Simulation summary

[SevenNet-l3i5 (machine-learned potential)] RhPt (R-3m, No. 166), under biaxial strain of -3% in the (10-10) plane: volume = 14.6 Å³ per atom
[PBE] Ni2VSi (Pmm2, No. 25): volume = 11.7 Å³ per atom
[r2SCAN] SrAl2TiO6 (I-42m, No. 121): electron effective mass = 1.43 electron masses
[LDA] W6CdSnSe6 (P-6): density of states within about 0.4 eV of the Fermi level = 0.322 states/eV per atom
[r2SCAN] Mg10TlPb (C2, No. 5): density = 3.942 g/cm³, mean distance to the nearest neighbour = 3.160 Å, lattice constant a = 10.88 Å, lattice constant b = 5.533 Å, lattice constant c = 9.571 Å, β of the conventional cell = 106.8 °
[PET-OMAD-S (machine-learned potential)] Nb2Se3 (P2_1/m, No. 11): volume = 19.6 Å³ per atom; vs experiment: volume = 20.02 Å³/atom (diffraction)
[PBE] Fe2Co4PbSi (R-3m, No. 166), (0001) biaxial strain, ε_∥ = +1%, ε_⊥ = 0: magnetic moment = 1.20 μB per atom
[MACE-MPA-0 (machine-learned potential)] NbAl5 (R-3c, No. 167): shear modulus (Hill average) = 74.76 GPa, Young's modulus (Hill average) = 188.0 GPa, elastic constant C11 = 200.9 GPa, elastic constant C12 = 84.84 GPa, elastic constant C13 = 75.63 GPa, elastic constant C33 = 304.3 GPa
[HSE06@PBE] Hf2ZrS2Se4, 2D slab, in-plane uniaxial ε = +2.25%, ⊥ shortest lattice translation, other dimensions kept constant: calculated smallest direct gap = 2.406 eV
[MACE-MPA-0 (machine-learned potential)] Cd4SbB3O10 (Cm), -2% biaxial strain in the (010) plane: energy relative to the unstrained cell = 5.298 meV/atom, mean in-plane stress, positive in tension = -3.427 GPa
[PBEsol] Cd4TeS3 (P-43m): lowest optical phonon at the zone centre (negative if imaginary) = 46.19 cm⁻¹
[LDA] Ru3PtPdNi (Pmm2): density of states within about 0.2 eV of the Fermi level = 1.503 states/eV per atom
[PBEsol] HfSiO4 (P-6m2, No. 187), under biaxial strain of -2% in the (10-10) plane: calculated smallest direct gap = 4.835 eV
[PBE] MnFe2Al (I4/mmm, No. 139), under biaxial strain of +1.5% in the (100) plane: largest spin moment on one atom = 2.151 μB
[PBE] SrAg4As2 (R-3m, No. 166): formation energy = -0.32 eV per atom
[PBE] Li6MnCl8 (Fm-3m): Poisson's ratio (Hill average) = 0.257, longitudinal speed of sound in a polycrystal = 4.714 km/s, transverse speed of sound in a polycrystal = 2.698 km/s, elastic Debye temperature = 336.8 K